## TlAtCl4 (space group Fddd)
r2SCAN+rVV10 results
Tl 6s electron count per atom (filled states): 2.0
band center ε_6s − E_VBM of occupied Tl states: -3.48 eV
Tl 6p electron count per atom (filled states): 0.7
At 6p electron count per atom (filled states): 3.8
Cl 3p electron count per atom (filled states): 5.4
band center ε_3p − E_VBM of occupied Cl states: -2.51 eV

## Cs2K2CdSb2 (space group R-3m)
r2SCAN+rVV10 results
average electron effective mass: 0.29 mₑ

## BiGaCrO6 (space group P42nm)
r2SCAN results
electric field gradient V_zz at Bi: 15.6 ×10²¹ V/m²
Bi quadrupolar asymmetry parameter η_Q: 0.14
Bi quadrupolar coupling constant C_Q (absolute value): 159 MHz
highest pure quadrupole resonance frequency of bismuth: 26.5 MHz
electric field gradient V_zz at Ga: 2.62 ×10²¹ V/m²
Ga quadrupolar asymmetry parameter η_Q: 0.14

## half-Heusler NbIrGe (space group F-43m)
r2SCAN results
mean atomic volume: 17.9 Å³/atom
observed: NbIrGe (Pnma): volume = 15.52 Å³/atom (diffraction)